{"formula": "Ir7Sc4Si6", "sg": "Im-3m", "case": "substitutional aluminum on the silicon site, 1 in 12", "xc": "GGA-PBE", "unit cell dimension a [Å]": 8.077, "avg. dopant–NN distance (5 neighbors) [Å]": 2.595, "volume change per atom [%]": 0.467}
{"formula": "cubic SbTi3", "case": "substitutional cadmium on the antimony site, 12.5% Cd", "xc": "GGA-PBE", "unit cell dimension a [Å]": 5.221, "avg. dopant–NN distance (12 neighbors) [Å]": 2.939, "volume change per atom [%]": 0.067}
{"formula": "NbS4Ti", "sg": "Pmn2_1", "xc": "r²SCAN", "unit cell dimension a [Å]": 3.389, "cell length b [Å]": 11.19, "c-axis length [Å]": 6.156, "crystallographic density Dx [g/cm³]": 3.828, "mean nearest-neighbor separation [Å]": 2.402, "mean bond length at the Ti site for 6-fold coordination [Å]": 2.421}
{"formula": "SrCu2O3", "sg": "Cmmm", "xc": "GGA-PBEsol", "unit cell dimension a [Å]": 3.916, "cell length b [Å]": 11.46, "c-axis length [Å]": 3.498, "expt.": "a = 3.931, b = 11.563, c = 3.493 Å (powder, diffraction, on the paper's own axes)"}
{"formula": "CGa2S", "sg": "Cm", "case": "substitutional aluminum on the gallium site (3-fold site), under +3.6% of biaxial strain in the (10-10) plane (on the ordered crystal's own axes), 1 in 16", "xc": "GGA-PBEsol", "unit cell dimension a [Å]": 5.957, "cell length b [Å]": 3.625, "c-axis length [Å]": 6.355, "avg. dopant–NN distance (3 neighbors) [Å]": 2.037, "volume change per atom [%]": -0.202}
{"formula": "η2-AlCu", "sg": "C2/m", "case": "substitutional zinc on the copper site (site 2 of 3), 20% Zn", "xc": "r²SCAN", "unit cell dimension a [Å]": 12.08, "cell length b [Å]": 4.080, "c-axis length [Å]": 6.985, "avg. dopant–NN distance (11 neighbors) [Å]": 2.632}
{"formula": "ordered Si0.5Ge0.5", "sg": "Pnma", "case": "substitutional antimony on the germanium site, 1 in 16", "xc": "GGA-PBE", "unit cell dimension a [Å]": 6.553, "cell length b [Å]": 3.977, "c-axis length [Å]": 6.883, "avg. dopant–NN distance (4 neighbors) [Å]": 2.630, "volume change per atom [%]": 1.714}
{"formula": "CuO2Sn", "sg": "P4/nmm", "xc": "GGA-PBEsol", "unit cell dimension a [Å]": 3.800, "c-axis length [Å]": 8.768}
{"formula": "IInPTa", "sg": "P3m1", "xc": "rev-vdW-DF2", "unit cell dimension a [Å]": 3.500, "c-axis length [Å]": 9.839, "crystallographic density Dx [g/cm³]": 7.216, "mean nearest-neighbor separation [Å]": 2.617, "mean spacing of neighbouring layers [Å]": 9.839}
{"formula": "GaN6Sc5", "sg": "P4/mmm", "case": "substitutional calcium on the scandium site (site 2 of 3), 1 in 20", "xc": "GGA-PBEsol", "unit cell dimension a [Å]": 3.158, "c-axis length [Å]": 13.33, "avg. dopant–NN distance (6 neighbors) [Å]": 2.333, "volume change per atom [%]": 1.112}
{"formula": "WTe2", "sg": "Pmn21", "xc": "PBE+D3(BJ)", "unit cell dimension a [Å]": 3.488, "cell length b [Å]": 6.268, "c-axis length [Å]": 13.58, "crystallographic density Dx [g/cm³]": 9.822, "mean nearest-neighbor separation [Å]": 2.746, "mean spacing of neighbouring layers [Å]": 6.790, "expt.": "a = 3.496, b = 6.282, c = 14.073 Å (orthorhombic Td, earlier experimental lattice parameter, on the paper's own axes), density 9.43 g/cm³"}
{"formula": "CuAu-I Al0.5In0.5As", "case": "substitutional silicon on the arsenic site, 12.5% Si", "xc": "GGA-PBE", "unit cell dimension a [Å]": 4.175, "c-axis length [Å]": 6.021, "avg. dopant–NN distance (4 neighbors) [Å]": 2.532, "volume change per atom [%]": -0.138}